Calculated properties

At the LDA level, orthorhombic Al2TaTi (Pmmm) shows an E_form of -0.3 eV atom⁻¹.
At the HSE06 level, La4SnSe3 (I4/mmm) (-0.8% uniaxial strain along [100]) shows an average volume per atom of 30 Å^3/atom.
At the r2SCAN level, tetragonal AlMg2LiO4 (I-42m) shows an E_form of -2.9 eV atom⁻¹.
At the PBEsol+DMFT level, monoclinic IrCoTa10 (C2/m) shows a largest lasting magnetic moment of any d shell in the paramagnetic regime of 0.492 μB, a max. d-shell μ_inst of 1.560 μB and a quasiparticle mass enhancement 1/Z of 1.179.
At the PBEsol level, tetragonal Ge3Si5 (P-4m2) (biaxially strained by +2.4% in the (110) plane) shows a cell length a of 3.913 angstrom, a cell parameter along the c axis of 11.26 angstrom, a ρ of 3.455 g cm⁻³, a mean NN distance of 2.405 angstrom, a shortest Si nearest-neighbour distance of 2.386 angstrom and a d_max from Si to its first coordination shell of 2.420 angstrom.
Measurements on LiCl (Fm-3m) find a band gap of 9.4 eV. According to DD-r2SCANH, cubic LiCl (F-43m) has a calculated band gap E_g of 9.5 eV.
In experiments on unstrained Mg2GeO4 (Fd-3m), the volume is 10.01 Å³/atom (diffraction). According to rigid-ion Morse (force field), Mg2GeO4 (Fd-3m) (+2% biaxial strain in the (001) plane) has an average volume per atom of 11 Å^3/atom.
At the PBEsol level, monoclinic V2CaO6 (C2/m) (uniaxial strain ε = +1% along [001]) shows a strain energy of 0.296 meV per atom and a uniaxial stress (tension positive) of 0.575 GPa.
According to MACE-MPA-0 (machine-learned potential), rhombohedral Ni2Ge2STe3 (R3m) (remark: doubtful: it relaxed to a cell whose proportions differ from the given one's by over 8%) has an average volume per atom of 24 Å^3/atom.
At the PET-OMat-S (machine-learned potential) level, tetragonal AlGa2P2Sb (I-4m2) (at a pressure of 4.5 GPa) shows a κ_l,avg (300 K) of 16.71 W/(m K), a κ_L (⊥ c, 300 K) of 20.06 W/(m K) and an isotopically pure lattice thermal conductivity κ_pure at 300 K, averaged over x, y and z of 16.96 W/(m K).
At the HSE06 level, hexagonal Y2S (P6_3mc) shows an average DOS within approximately ±0.2 eV of the Fermi level of 0.655 states/eV per atom.
According to GW (G₀W₀@r2SCAN), CaSrGe (F-43m) has a calculated band gap E_g of 1.2 eV.
According to r2SCAN, orthorhombic GaSc5N6 (Pmmm) has a wavenumber of the lowest-lying optical phonon at the Brillouin zone centre (negative if imaginary) of 42.20 1/cm.
At the HSE12s level, orthorhombic Al3InPAs3 (Pmm2) (at a pressure of 8 GPa) shows a calculated band gap E_g of 1.7 eV.
According to HSE06, rhombohedral Y3N (R-3c) has a calculated band gap E_g of 0.0 eV.
According to r2SCAN+D3(BJ), monoclinic InY2SbTe6 (Cm) has a hole effective mass (harmonic mean over directions) of 0.387 m₀.
According to MS2, tetragonal GaTi4Si (I422) (remark: doubtful: it includes the strain energy of another functional's geometry) has an E_form of -0.5 eV atom⁻¹.
According to HSE06, CuAl2-type NiTa2 has an average DOS within approximately ±0.2 eV of the Fermi level of 0.671 states/eV per atom.
At the PET-MAD-S 1.6 (machine-learned potential) level, SrCaNCl (R3m) shows a Voigt–Reuss–Hill shear modulus of 38.42 GPa, a polycrystalline Young's modulus (Hill) of 93.53 GPa, a total-energy difference E − E_P63mc of -5.82 meV per atom, a VRH Poisson's ratio of 0.217, a longitudinal sound velocity v_l (polycrystalline) of 5.518 km/s and a v_t (polycrystal) of 3.317 km/s.
According to HSE06, Ti2TaAl9 (Fmmm) has an average DOS within approximately ±0.4 eV of the Fermi level of 0.267 states/eV per atom.
At the r2SCAN+D3(BJ) level, trigonal TaVCSe2 (P3m1) (under biaxial strain of +1.5% in the (11-20) plane, other dimensions fixed) shows a wavenumber of the lowest-lying optical phonon at the Brillouin zone centre (negative if imaginary) of 104.3 1/cm.
According to SCAN+rVV10, orthorhombic AgAuMg2Sr (Fmm2) has an average volume per atom of 23 Å^3/atom.
At the r2SCAN level, tetragonal GaAuS2 (I-42d) shows an effective mass of electrons of 0.08 m₀.
According to WC, cubic CuAgLaSc (F-43m) has an average DOS within approximately ±0.2 eV of the Fermi level of 0.974 states/eV per atom.
According to optB88-vdW, monoclinic Zr4Te3Se5 (Cm) has an average DOS within approximately ±0.4 eV of the Fermi level of 0.214 states/eV per atom.
At the PBEsol level, monoclinic Ti2HfMg3N6 (C2/m) shows a bulk modulus K of 205 GPa.
According to HSE06, orthorhombic GeC (Iba2) has a calculated band gap E_g of 0.9 eV.
According to rSCAN, rhombohedral LaLiNaCsI6 (R3) (remark: doubtful: it includes the strain energy of another functional's geometry) has an alloy formation enthalpy from the R3 parent compounds CsNa2LaI6 and CsLi2LaI6 of -1.372 meV per atom.
At the EAM (force field) level, tetragonal W2ZrTa3 (P4/mmm) (uniaxial strain ε = +3% along [001]) shows a wavenumber of the lowest-lying optical phonon at the Brillouin zone centre (negative if imaginary) of 77.32 1/cm.
According to LDA, CaGeO3 perovskite (Pnma) has a calculated smallest direct gap of 2.308 eV.
According to PBEsol, orthorhombic PtCa2O4 (Cmmm) has a wavenumber of the lowest-lying optical phonon at the Brillouin zone centre (negative if imaginary) of 117.2 1/cm, an average electronic part of the relative permittivity of 4.380 and a direction-averaged n(0) of 2.093.
At the PBEsol+DMFT level, Hf6Mo3TlIn2 (Cmmm) shows a largest lasting magnetic moment of any d shell in the paramagnetic regime of 0.083 μB, a max. d-shell μ_inst of 1.677 μB and a quasiparticle mass enhancement 1/Z of 1.038.